Task: estimate the HSE result for SnLi$_{2}$TeO$_{6}$ (No. 34).
Answer: formation energy -1.6 eV/atom

Task: estimate the r2SCAN+rVV10 result for potassium copper niobium selenide (K$_{3}$Cu$_{3}$Nb$_{2}$Se$_{8}$) (No. 15).
Answer: formation energy -1.0 eV/atom

Task: estimate the r²SCAN result for antiperovskite TlY$_{3}$C.
Answer: formation energy -0.6 eV/atom

Task: estimate the HSE result for Hg4Te3S (P-4m2).
Answer: formation energy -0.3 eV/atom

Q: What does HSE give for SiPN$_{3}$ (No. 4)?
A: The formation energy is -0.7 eV/atom.

Q: What does r²SCAN give for Ir$_{2}$Be$_{2}$Al intermetallic (No. 127)?
A: The formation energy is -0.7 eV/atom.

Task: estimate the r2SCAN+rVV10 result for cesium magnesium telluride (Cs$_{2}$Mg$_{2}$Te$_{3}$) (No. 12).
Answer: formation energy -1.2 eV/atom

Task: estimate the HSE result for barium strontium oxide (Ba$_{3}$Sr$_{4}$O$_{7}$) (No. 71).
Answer: formation energy -2.6 eV/atom

Task: estimate the HSE06+D3 result for CdI2-type GeI$_{2}$.
Answer: formation energy -0.3 eV/atom
In experiments on it, the formation enthalpy is -77.83 kJ/mol (powder, 298 K, solution calorimetry).

Q: What does r²SCAN give for Sr2InTaO6 (I4/m)?
A: The formation energy is -3.0 eV/atom.

Q: What does r²SCAN give for Ca$_{4}$PdAu intermetallic (No. 31)?
A: The formation energy is -0.6 eV/atom.

Task: estimate the r²SCAN result for Y2CuTe (Cmcm).
Answer: formation energy -0.9 eV/atom